Compound & Symmetry & Theory & Calculated E$_{g}$ [eV] & measured \\
\hline
N3 Rb1 Zr2 & I4/mmm & r2SCANh & 2.08 & - \\
Ca16La7BeSb8O48 & P1 & r2SCANh & 1.64 & - \\
indium orthophosphate & I4$_{1}$/amd & an optimally tuned hybrid with spin-orbit coupling & 6.54 & InPO4 (orthorhombic, Cmcm): band gap = 4.5 eV \\
Al1 Ga1 O5 Ti1 & Pnma & HSE06 hybrid DFT & 5.81 & - \\
Ca3 Cd1 S1 Se3 & Pm$\bar{3}$m & r2SCAN meta-GGA & 0.18 & - \\
double perovskite Ca$_{2}$MgTeO$_{6}$ & - & HSE06 hybrid DFT & 5.29 & - \\
2H beta-gallium monoselenide & - & r2SCAN+rVV10 & 1.46 & band gap = 2.0 eV \\
cubic aluminium trifluoride & - & an optimally tuned hybrid & 14.25 & AlF3 (R-3c): band gap = 11.0 eV (approximate value) \\
potassium metaantimonate & R$\bar{3}$ & DD-r2SCANH with spin-orbit coupling & 6.49 & - \\
As7 Bi1 Mg16 N24 & Pm & r2SCANh & 3.20 & - \\
Ag2 Be1 Hf1 Te4 & P$\bar{4}$2m & HSE06 hybrid DFT & 1.88 & - \\
ordered Ba$_{0.2}$Ca$_{0.8}$Te & C2/m & HSE06 hybrid DFT & 2.22 & - \\
ZnBe3Se4 & I-42m & G0W0 with spin-orbit coupling & 4.03 & - \\
As1 Ga1 Se1 & Pnma & HSE06 hybrid DFT & 2.03 & - \\
Zn3Al2Sn3As8 & I-43m & HSE06 hybrid DFT & 0.85 & - \\
GdHf16Ta(CN2)9N18 & P3m1 & r2SCANh & 3.40 & - \\